Benchmark for C5H8O5Zn (P21/c)

Volume: calculated: r²SCAN+rVV10 8.74 Å³/atom | lab: 9.11 Å³/atom (294 K, diffraction)